Calculated properties

| formula | space group | system | theory | remark | result | expt. |
|---|---|---|---|---|---|---|
| N3VW2 | Cm, No. 8 | cell parameters taken from TaW2N3 | DFT-r2SCAN | - | mean NN distance 2.175 Å; average of the 6 shortest interatomic distances from the V site 2.202 Å | - |
| Ga2Al2NP3 | C2 | - | RPA@r2SCAN | - | formation energy from the elements -0.67 eV/atom | - |
| HgMoO4 | C2/c, No. 15 | biaxially strained by -1.2% in the (100) plane | DFT-r2SCAN | doubtful: two programs disagree under PBEsol | length of lattice vector a 11.36 Å | HgMoO4 (C2/c): a = 11.282, b = 6.055, c = 5.154 Å (structure determination, on the paper's own axes) |
| In2AlGaTe4 | I-42m | - | DFT-HSE06 | - | frequency of the lowest Γ-point optical mode (negative values denote imaginary frequencies) -26.13 cm^-1 | - |
| AlSb | P6_3/mmc, No. 194 | biaxially strained by -2% in the (0001) plane | MACE-MPA-0 (machine-learned potential) | - | atomic volume 23.4 A^3/atom | unstrained AlSb (F-43m): volume = 28.86 Å³/atom (diffraction) |
| hcp Al | P6_3/mmc, No. 194 | uniaxial strain ε = -1.6% along [0001] | DFT (LDA) | doubtful | elastic strain energy 1.630 meV/atom | - |
| AgAlCu2O4 | I-42m, No. 121 | - | r2SCAN+rVV10 | - | computed E_gap 0.18 eV | - |
| ordered Ba0.25Ca0.75S | Cmmm, No. 65 | - | DFT-PBEsol | - | atomic volume 24.7 A^3/atom | - |